{"compound": "cubic Fe (iron)", "space_group": "Fm-3m", "system": "(111) face, 21.6 Å thin film", "method": "PBEsol", "remark": "doubtful", "calculated energy band gap [eV]": 0.00, "measured": "bulk Fe (Im-3m): band gap = 0 eV (a metal, no gap)"}